First-principles data

With DFT-PBE, we obtain for the MnP-type PtSi (100) surface (8.4 Å thick) an E_vac − EF of 4.98 eV. In experiments on PtSi (Pnma), the work function is 4.97 eV.

With DFT-PBE, we obtain for the NaSnSb (10-10) surface (space group No. 186) (7.5 Å thick) an E_vac − EF of 3.47 eV.

Calculations on the GaAl2 (001) surface (space group No. 15) (9.2 Å thick) with DFT (LDA) yield an E_vac − EF of 4.13 eV.

Calculations on the Ni2PI (100) surface (space group No. 31) (7.0 Å thick) with DFT-PBE yield an E_vac − EF of 4.41 eV.

With rev-vdW-DF2, we obtain for the (110) surface of W (space group Im-3m) (13.4 Å film) an E_vac − EF of 5.07 eV. As measured, it has a work function of 5.25 eV (bcc, (110) face, thermionic emission).

With DFT-PBE, we obtain for the perovskite YTiO3 (100) surface (space group No. 62) (8.6 Å thick) an E_vac − EF of 3.20 eV.

Calculations on the TiNbSi4 (010) surface (space group No. 38) (7.0 Å thick) with DFT-PBEsol yield an E_vac − EF of 4.60 eV.

Calculations on the (001) surface of Ir2Co3 (space group Immm) (6.5 Å film) with DFT-r2SCAN yield an E_vac − EF of 4.91 eV.